| Formula | Symmetry | Case | experiment | Theory | Remark | Result |
|---|---|---|---|---|---|---|
| B2 TiRu | Pm-3m | +1.2% uniaxial strain along [110] | unstrained TiRu (Pm-3m): volume 14.42 Å³/atom (diffraction) | PET-OMat-S (machine-learned potential) | - | volume per atom 14.7 Å³/atom |
| YSc2F9 | Cmmm | - | - | GGA-PBEsol | without LO-TO splitting | top zone-centre optical mode 615 cm^-1 |